{"compound": "Na2PdO2", "space_group": "C2/m", "system": "no spin", "method": "r2SCAN+rVV10", "energy of formation [eV per atom]": -1.23}
{"compound": "orthorhombic CsGaSnTe4 (cesium gallium tin telluride)", "space_group": "I222", "method": "r2SCAN", "energy of formation [eV per atom]": -0.60}
{"compound": "Ag2BaSnS4", "space_group": "I-42m", "method": "HSE06", "energy of formation [eV per atom]": -0.89}
{"compound": "cubic Hf-V-Co compound HfVCo2", "space_group": "Fm-3m", "method": "r2SCAN", "energy of formation [eV per atom]": -0.22}
{"compound": "tetragonal K2UO4 (potassium uranium oxide)", "space_group": "I4/mmm", "method": "PBE", "energy of formation [eV per atom]": -2.65, "expt.": "formation enthalpy -1921 kJ/mol (298.15 K, National Bureau of Standards evaluation of thermochemical measurements)"}
{"compound": "monoclinic TlTeS2", "space_group": "C2", "method": "PBE", "energy of formation [eV per atom]": -0.14}
{"compound": "monoclinic SrLaMgTaO6", "space_group": "C2/m", "method": "r2SCAN", "energy of formation [eV per atom]": -3.40}
{"compound": "cubic CsNbF6 (cesium niobium fluoride)", "space_group": "F-43m", "method": "HSE06", "energy of formation [eV per atom]": -3.28}
{"compound": "Li7N2Cl", "space_group": "Cmcm", "method": "r2SCAN", "energy of formation [eV per atom]": -0.76}
{"compound": "CaU3O10", "space_group": "P-1", "method": "r2SCAN", "energy of formation [eV per atom]": -3.31}
{"compound": "tetragonal Mn-Fe-Pd compound MnFePd3", "space_group": "I41/amd", "method": "r2SCAN", "energy of formation [eV per atom]": -0.28}
{"compound": "monoclinic Rb2AgAuBr6 (rubidium silver gold bromide)", "space_group": "C2/m", "method": "r2SCAN+rVV10", "energy of formation [eV per atom]": -0.99}
{"compound": "CaLaRu2Rh2", "space_group": "Imm2", "method": "r2SCAN", "energy of formation [eV per atom]": -0.31}
{"compound": "MgScAlO4", "space_group": "R3m", "method": "r2SCAN", "energy of formation [eV per atom]": -3.38}
{"compound": "tetragonal Cs3Sr2H7 (cesium strontium hydride)", "space_group": "I4/mmm", "method": "PBE", "energy of formation [eV per atom]": -0.33}
{"compound": "NaZnF3", "space_group": "R3", "method": "r2SCAN", "energy of formation [eV per atom]": -2.75, "expt.": "NaZnF3 (Pnma): formation enthalpy -1344 kJ/mol (powder, 298 K, solution calorimetry in nitric acid)"}